Q: What does DFT-PBEsol give for Lu2CuS4 (I4/mmm)?
A: The density ρ is 6.847 g/cc, the ⟨dNN⟩ is 2.396 Å, the a is 4.300 Å, the c lattice constant is 14.21 Å and the average distance from the Lu site to its 9 nearest neighbors is 2.950 Å.

Q: What does rev-vdW-DF2 give for BiGeSbSe4 (R3m, #160)?
A: The density ρ is 6.398 g/cc, the ⟨dNN⟩ is 2.812 Å, the a is 4.061 Å, the c lattice constant is 39.22 Å and the average distance from the Se site to its first coordination shell is 2.935 Å.

Q: What does DFT-PBE give for CaF2-type FeSi2?
A: The density ρ is 4.758 g/cc, the ⟨dNN⟩ is 2.333 Å, the a is 5.388 Å and the shortest distance between iron and a neighbouring atom is 2.333 Å.
As measured, FeSi2 (Fm-3m) has a = 5.43 Å (γ, cubic CaF2 type, metastable phase). As measured, FeSi2 (β, Cmce) has a density of 4.93 g/cm³ (300 K).

Q: What does DFT-PBE give for La2LuO6Y (P3m1, #156)?
A: The density ρ is 7.115 g/cc, the ⟨dNN⟩ is 2.337 Å, the a is 3.794 Å, the c lattice constant is 11.94 Å and the average distance from the Lu site to its 4 nearest neighbors is 2.232 Å.

Q: What does PBE+D3(BJ) give for InSbSe2Te (R3m, #160)?
A: The density ρ is 6.310 g/cc, the ⟨dNN⟩ is 2.854 Å, the a is 4.121 Å, the c lattice constant is 28.02 Å and the average distance from the In site to its 6 nearest neighbors is 2.898 Å.

Q: What does DFT-PBE give for AgAu6RbS4 (Cm, #8)?
A: The density ρ is 7.516 g/cc, the ⟨dNN⟩ is 2.438 Å, the a is 17.23 Å, the unit-cell parameter b is 4.461 Å, the c lattice constant is 8.639 Å and the lattice angle β of the conventional cell is 90.23 deg.

Task: estimate the DFT-PBEsol result for B2 RuSc (Pm-3m, #221).
Answer: density ρ 7.625 g/cc, ⟨dNN⟩ 2.744 Å, a 3.168 Å and average distance from the Sc site to its 8 nearest neighbors 2.744 Å
Experimentally, it has a density of 7.4 g/cm³ (B2) and a = 3.203 Å (experimental lattice constant quoted from earlier work).

Q: What does DFT (r2SCAN) give for rock-salt AgCl (Fm-3m)?
A: The density ρ is 5.594 g/cc, the ⟨dNN⟩ is 2.771 Å, the a is 5.541 Å and the average distance from the Ag site to its 6 nearest neighbors is 2.771 Å.
In experiments on it, the density is 5.56 g/cm³ (cerargyrite, given as specific gravity) and a = 5.55 Å (cubic).

Task: estimate the DFT-PBEsol result for Ru4GeSi (P-6m2).
Answer: density ρ 10.44 g/cc, ⟨dNN⟩ 2.480 Å, a 4.203 Å, c lattice constant 5.250 Å and average distance from the Ru site to its first coordination shell 2.697 Å

Q: What does DFT (r2SCAN) give for PbSnF2Br2 (P4mm)?
A: The density ρ is 6.543 g/cc, the ⟨dNN⟩ is 2.724 Å, the a is 4.121 Å, the c lattice constant is 7.826 Å and the average distance from the Br site to its 13 nearest neighbors is 3.469 Å.

Task: estimate the DFT-PBE result for rock-salt SnTe (Fm-3m).
Answer: density ρ 6.220 g/cc, ⟨dNN⟩ 3.204 Å, a 6.407 Å and average distance from the Sn site to its 6 nearest neighbors 3.204 Å
Measurements on it find a density of 6.472 g/cm³ (cubic, single crystal, 80 K) and a = 6.325 Å (NaCl type).

Task: estimate the DFT-PBEsol result for BGaIn2Sb4 (Pm, #6).
Answer: density ρ 5.870 g/cc, ⟨dNN⟩ 2.513 Å, a 6.128 Å, unit-cell parameter b 4.257 Å, c lattice constant 8.646 Å and lattice angle β of the conventional cell 90.01 deg

Task: estimate the DFT (r2SCAN) result for InAg3O2 (Cmme).
Answer: density ρ 7.035 g/cc, ⟨dNN⟩ 2.109 Å, a 6.183 Å, unit-cell parameter b 8.019 Å, c lattice constant 8.957 Å and average distance from the Ag site to its 2 nearest neighbors 2.083 Å

Q: What does DFT-PBE give for MoNbNiW (F-43m, #216)?
A: The density ρ is 11.72 g/cc, the ⟨dNN⟩ is 2.708 Å, the a is 6.253 Å and the average distance from the Nb site to its 8 nearest neighbors is 2.708 Å.

Task: estimate the PBE+D3(BJ) result for PdS2 (P-3m1, #164).
Answer: density ρ 5.704 g/cc, ⟨dNN⟩ 2.401 Å, a 3.574 Å, c lattice constant 4.488 Å and shortest distance between palladium and a neighbouring atom 2.401 Å
In the lab, PdS2 (Pbca) shows a density of 4.75 g/cm³.

Task: estimate the DFT-PBEsol result for GaO2Rb (Fd-3m, #227) ((001) biaxial strain, ε = +1%).
Answer: density ρ 4.243 g/cc, ⟨dNN⟩ 2.215 Å, shortest bond length from Rb to its first coordination sphere 3.425 Å and first-shell Rb bond distance (max.) 3.624 Å

Q: What does DFT-PBE give for MgCr4Se8 (R3m)?
A: The density ρ is 5.146 g/cc, the ⟨dNN⟩ is 2.528 Å, the a is 7.284 Å, the c lattice constant is 18.20 Å and the average distance from the Se site to its first coordination shell is 2.556 Å.

Q: What does DFT-PBEsol give for Cd4Mg2Se3Te3 (P3m1, #156)?
A: The density ρ is 5.081 g/cc, the ⟨dNN⟩ is 2.659 Å, the a is 4.418 Å, the c lattice constant is 21.61 Å and the average distance from the Cd site to its 4 nearest neighbors is 2.716 Å.

Q: What does DFT (r2SCAN) give for GeHfSi (F222, #22)?
A: The density ρ is 9.214 g/cc, the ⟨dNN⟩ is 2.667 Å, the a is 5.117 Å, the unit-cell parameter b is 8.754 Å, the c lattice constant is 8.987 Å and the average distance from the Hf site to its 10 nearest neighbors is 2.846 Å.

Task: estimate the DFT-PBEsol result for BaKNbO6Zr (F-43m, #216) ((001) biaxial strain, ε = +1.6%).
Answer: density ρ 5.402 g/cc, ⟨dNN⟩ 2.192 Å, shortest bond length from Ba to its first coordination sphere 2.906 Å, first-shell Ba bond distance (max.) 2.939 Å and strain component in the direction normal to (001) -0.699 %

Q: What does PBE+D3(BJ) give for TaMoS2Se2 (P-6m2)?
A: The density ρ is 7.168 g/cc, the ⟨dNN⟩ is 2.500 Å, the a is 3.286 Å, the c lattice constant is 12.36 Å and the average distance from the Ta site to its 6 nearest neighbors is 2.569 Å.

Q: What does DFT-PBE give for CuF12MnRh2 (P-1, #2) (remark: not the ground state)?
A: The density ρ is 4.558 g/cc, the ⟨dNN⟩ is 1.916 Å, the a is 5.064 Å, the unit-cell parameter b is 5.378 Å, the c lattice constant is 8.771 Å and the average distance from the Mn site to its 6 nearest neighbors is 1.883 Å.

Q: What does DFT-PBEsol give for InKSe2 (I-42d, #122)?
A: The density ρ is 4.078 g/cc, the ⟨dNN⟩ is 2.746 Å, the a is 7.505 Å, the c lattice constant is 9.016 Å and the average distance from the K site to its 4 nearest neighbors is 3.235 Å.

Task: estimate the DFT-PBEsol result for B2 AlRu (Pm-3m, #221) (+0.8% [001] uniaxial strain).
Answer: density ρ 8.045 g/cc, ⟨dNN⟩ 2.580 Å, shortest bond length from Al to its first coordination sphere 2.580 Å, first-shell Al bond distance (max.) 2.580 Å and average transverse strain -0.248 %
Experimentally, unstrained AlRu (CsCl type (B2), Pm-3m) has a density of 7.87 g/cm³ (theoretical density).

Task: estimate the DFT-PBEsol result for O6Sr2TaY (Amm2, #38).
Answer: density ρ 6.040 g/cc, ⟨dNN⟩ 2.083 Å, a 8.151 Å, unit-cell parameter b 5.981 Å, c lattice constant 6.103 Å and average distance from the Y site to its 6 nearest neighbors 2.180 Å

Task: estimate the DFT-PBEsol result for MgHgZnTe3 (C222).
Answer: density ρ 5.848 g/cc, ⟨dNN⟩ 2.718 Å, a 6.310 Å, unit-cell parameter b 19.27 Å and c lattice constant 6.289 Å

Q: What does DFT-PBE give for GaPtZn2 (F-43m, #216)?
A: The density ρ is 10.90 g/cc, the ⟨dNN⟩ is 2.695 Å, the a is 6.223 Å and the average distance from the Zn site to its 8 nearest neighbors is 2.695 Å.

Q: What does DFT-PBE give for In3O6Sc (R32, #155)?
A: The density ρ is 6.219 g/cc, the ⟨dNN⟩ is 2.127 Å, the a is 5.522 Å and the c lattice constant is 29.45 Å.

Task: estimate the DFT-PBEsol result for N5Nb2TiZr2 (R-3m, #166).
Answer: density ρ 7.515 g/cc, ⟨dNN⟩ 2.193 Å, a 3.117 Å, c lattice constant 38.30 Å and average distance from the Nb site to its 6 nearest neighbors 2.202 Å

Task: estimate the DFT-PBEsol result for In2Ga3ScN6 (P3m1).
Answer: density ρ 5.949 g/cc, ⟨dNN⟩ 1.990 Å, a 3.353 Å, c lattice constant 16.28 Å and average distance from the Sc site to its 4 nearest neighbors 2.063 Å

Task: estimate the DFT-PBEsol result for L12 TiCo3 (Pm-3m).
Answer: density ρ 8.394 g/cc, ⟨dNN⟩ 2.505 Å, a 3.542 Å and average distance from the Ti site to its 12 nearest neighbors 2.505 Å
Measurements on it find a = 3.614 Å (diffraction).

Task: estimate the DFT-PBEsol result for AgCoCuBi (P3m1).
Answer: density ρ 10.44 g/cc, ⟨dNN⟩ 2.591 Å, a 3.306 Å, c lattice constant 7.380 Å and average distance from the Co site to its 12 nearest neighbors 2.958 Å